Simulation summary

LDA run on HgCd2MgO4 (R3m) finished: computed band-gap energy = 0.0 eV
non-SCC DFTB (tight binding) run on silicon(IV) oxide (P6422), uniaxial strain ∥ [11-20]: -1% finished: E_strained − E_unstrained = 0.499 meV per atom, uniaxial stress σ (positive in tension) = -1.223 GPa
MACE-MPA-0 (machine-learned potential) run on RuTiSr2O6 (I4/m), biaxially strained by +0.5% in the (001) plane finished: average volume per atom = 13 Å^3/atom
PET-OMat-S (machine-learned potential) run on Co4ZrCaSi4 (C2/m), uniaxial strain ∥ [010]: -2.25% finished: average volume per atom = 14 Å^3/atom
mBJ run on Be2KBO3F2 (R32), uniaxial ε_[11-20] = +1.6%, ε⊥ = 0 finished: computed band-gap energy = 10.1 eV [experiment: unstrained Be2KBO3F2 (R32): optical gap 8.45 eV (UV absorption edge)]
PET-MAD-S 1.6+D3(BJ) (machine-learned potential) run on cubic double perovskite barium yttrium niobate, biaxially strained by +0.5% in the (111) plane finished: E_strained − E_unstrained = 0.562 meV per atom, mean in-plane normal stress in the tension-positive convention = 1.213 GPa
LDA run on cubic lanthanum aluminium oxide (Pm-3m), biaxially strained by +1.5% in the (001) plane finished: frequency of the lowest Γ-point optical mode (negative values denote imaginary frequencies) = 141.1 1/cm
PBE run on ordered Mg0.5Zn0.5O (P3m1), biaxially strained by -1% in the (0001) plane finished: E_strained − E_unstrained = 1.685 meV per atom, mean in-plane normal stress in the tension-positive convention = -2.077 GPa
PET-MAD-S 1.6 (machine-learned potential) run on TiWCr2C2 (P4mm), +0.75% uniaxial strain along [110] finished: E_strained − E_unstrained = 0.853 meV per atom, uniaxial stress σ (positive in tension) = 3.488 GPa
PW91 run on hcp elemental magnesium (P63/mmc), under 6 GPa finished: average volume per atom = 20 Å^3/atom [experiment: Mg (P63/mmc) at ambient pressure: volume 23.24 Å³/atom (diffraction)]
PET-OMAD-S+D3(BJ) (machine-learned potential) run on MgI2O6 (P3), biaxially strained by +0.8% in the (0001) plane (remark: doubtful: it relaxed to a cell whose proportions differ from the given one's by over 8%) finished: average volume per atom = 13 Å^3/atom
PET-MAD-S 1.6+D3(BJ) (machine-learned potential) run on NaSbBr2Cl2 (Pm), biaxially strained by +3% in the (100) plane finished: average volume per atom = 30 Å^3/atom
PBEsol run on Pt2Mn3W3 (P-6m2), biaxially strained by -3% in the (11-20) plane finished: average volume per atom = 13 Å^3/atom
GLLB-SC run on TiSiC2 (Ima2) finished: harmonic average of the effective mass of holes over crystal directions = 1.478 m₀
PBEsol run on Al2Ru (I4/mmm), uniaxial strain ∥ [100]: -1% (remark: without LO-TO splitting) finished: maximum zone-center phonon frequency (no LO-TO splitting) = 451 1/cm
PBE+D3(BJ) run on ordered In0.5Al0.5Se (Cm), uniaxial strain ∥ [100]: +2% (remark: doubtful) finished: effective mass of electrons = 0.29 m₀